Calculated properties

Experimentally, unstrained InSb (F-43m) has a highest zone-centre phonon of 184.8 cm⁻¹. DFT-r2SCAN predicts that wurtzite indium(III) antimonide (-0.75% axial strain in the [1-100] direction) (remark: without LO-TO splitting) has a highest Γ-point phonon frequency of 177 cm-1.
MACE-MPA-0 (machine-learned potential) predicts that Cd3CTe (Pmmm) (remark: doubtful: it relaxed to a cell whose proportions differ from the given one's by over 8%; without LO-TO splitting) has a highest Γ-point phonon frequency of 483 cm-1.
Experiment gives Si (Fd-3m) a highest zone-centre phonon of 519.5 cm⁻¹ (diamond, Raman). DFT-PBE predicts that diamond cubic silicon (remark: without LO-TO splitting) has a highest Γ-point phonon frequency of 502 cm-1.
SevenNet-l3i5+D3(BJ) (machine-learned potential) gives Al4TeSe2S (P3m1) (on the lattice of Ga4TeSe2S) (remark: without LO-TO splitting) a highest Γ-point phonon frequency of 512 cm-1.
MACE-MPA-0 (machine-learned potential) predicts that chalcopyrite zinc tin phosphide (remark: without LO-TO splitting) has a highest Γ-point phonon frequency of 324 cm-1.
DFT-r2SCAN gives NbRu2Al (P4/mmm) (+6.75% shear strain between [110] and [001]) (remark: without LO-TO splitting) a highest Γ-point phonon frequency of 381 cm-1.
DFT-r2SCAN predicts that CdHgZnS3 (P3m1) (+2% biaxial strain in the (0001) plane) (remark: without LO-TO splitting) has a highest Γ-point phonon frequency of 319 cm-1.
DFT-PBEsol gives MgCd2Te3 (P3m1) (-1% (0001) biaxial strain) (remark: without LO-TO splitting) a highest Γ-point phonon frequency of 260 cm-1.
As measured, unstrained SiO2 (P42/mnm) has a highest zone-centre phonon of 966.2 cm⁻¹ (Raman). non-SCC DFTB (tight binding) gives β-tridymite silicon dioxide (P6_3/mmc) (-0.8% axial strain in the [0001] direction) (remark: without LO-TO splitting) a highest Γ-point phonon frequency of 1284 cm-1.
DFT-PBEsol predicts that KLaZr2O6 (Pmm2) (remark: without LO-TO splitting) has a highest Γ-point phonon frequency of 747 cm-1.
DFT-PBEsol predicts that Cu2ScAlO4 (P-3m1) (in the unit cell of Cu2GaAlO4) (remark: without LO-TO splitting) has a highest Γ-point phonon frequency of 815 cm-1.
GFN1-xTB (tight binding) gives ordered W0.25Mo0.75S2 (P-6m2) (-2.4% (0001) biaxial strain) (remark: doubtful: it relaxed to a cell whose proportions differ from the given one's by over 8%; without LO-TO splitting) a highest Γ-point phonon frequency of 460 cm-1.
PET-OMat-S (machine-learned potential) predicts that AgAu2N (P4/mmm) (-1% (001) biaxial strain) (remark: without LO-TO splitting) has a highest Γ-point phonon frequency of 506 cm-1.
SevenNet-l3i5 (machine-learned potential) predicts that CuInHfTiO6 (R3) (remark: without LO-TO splitting) has a highest Γ-point phonon frequency of 629 cm-1.
SevenNet-0 (machine-learned potential) gives InAlNSb (R3m) (remark: without LO-TO splitting) a highest Γ-point phonon frequency of 583 cm-1.
PET-OMat-S (machine-learned potential) predicts that a sheet of WMoS4 (-1% biaxial strain in its plane) (remark: without LO-TO splitting) has a highest Γ-point phonon frequency of 452 cm-1.
DFT-r2SCAN predicts that tetragonal VIr (remark: without LO-TO splitting) has a highest Γ-point phonon frequency of 244 cm-1.
PET-OMat-S (machine-learned potential) predicts that LiMnC2O6 (R32) (remark: without LO-TO splitting) has a highest Γ-point phonon frequency of 1370 cm-1.
MACE-MPA-0 (machine-learned potential) predicts that TiTaC2 (P4/mmm) (+1% uniaxial strain along [100]) (remark: without LO-TO splitting) has a highest Γ-point phonon frequency of 587 cm-1.
PET-OMAD-S (machine-learned potential) predicts that In5AlP4As2 (Cm) (remark: without LO-TO splitting) has a highest Γ-point phonon frequency of 392 cm-1.
DFT-r2SCAN gives MnFe2 (P-3m1) (-3% (0001) biaxial strain) (remark: without LO-TO splitting) a highest Γ-point phonon frequency of 295 cm-1.
SCAN predicts that B1 zirconium mononitride (remark: without LO-TO splitting) has a highest Γ-point phonon frequency of 487 cm-1.
PET-OMat-S+D3(BJ) (machine-learned potential) gives ordered BaZr0.5Ti0.5O3 (Fm-3m) (+1.5% axial strain in the [110] direction) (remark: without LO-TO splitting) a highest Γ-point phonon frequency of 757 cm-1.
SevenNet-0 (machine-learned potential) predicts that ZrNbMn (Imma) (remark: doubtful: it relaxed to a cell whose proportions differ from the given one's by over 8%; without LO-TO splitting) has a highest Γ-point phonon frequency of 199 cm-1.
In the lab, unstrained HfS2 (1T, P-3m1) shows a highest zone-centre phonon of 340.2 cm⁻¹ (300 K, Raman scattering). r²SCAN+D3(BJ)-ATM gives 1T-HfS2 (P-3m1) (+1% uniaxial strain along [1-100]) (remark: without LO-TO splitting) a highest Γ-point phonon frequency of 332 cm-1.
In experiments on unstrained NbP (I41md), the highest zone-centre phonon is 391 cm⁻¹ (single crystal, Raman at room temperature). DFT-PBE gives niobium phosphide (I4_1md) (-1.5% (110) biaxial strain) (remark: without LO-TO splitting) a highest Γ-point phonon frequency of 393 cm-1.
PET-OMat-S (machine-learned potential) predicts that Mn2PCl (P3m1) (remark: not the ground state; doubtful: it relaxed to a cell whose proportions differ from the given one's by over 8%; without LO-TO splitting) has a highest Γ-point phonon frequency of 367 cm-1.
PET-OMat-S (machine-learned potential) predicts that Ag6Cl5I (Cmmm) (remark: without LO-TO splitting) has a highest Γ-point phonon frequency of 176 cm-1.
DFT-PBE predicts that YLuO3 (P3m1) ((0001)-plane biaxial strain: +3%, cell clamped out of plane) (remark: without LO-TO splitting) has a highest Γ-point phonon frequency of 467 cm-1.
DFT (LDA) predicts that ordered Ga0.5Al0.5Sb (R3m) (+2% (0001) biaxial strain) (remark: without LO-TO splitting) has a highest Γ-point phonon frequency of 319 cm-1.
When unstrained LiNbO3 (R-3) is measured, the highest zone-centre phonon is 738 cm⁻¹ (powder, Raman scattering). PET-MAD-S 1.6 (machine-learned potential) predicts that ferroelectric LN (R3c) (-3% (0001) biaxial strain) (remark: without LO-TO splitting) has a highest Γ-point phonon frequency of 882 cm-1.
As measured, unstrained GaP (zinc blende, F-43m) has a highest zone-centre phonon of 367 cm⁻¹ (Raman spectroscopy). DFT-r2SCAN gives wurtzite gallium(III) phosphide (P6_3mc) (-1.5% (0001) biaxial strain) (remark: without LO-TO splitting) a highest Γ-point phonon frequency of 380 cm-1.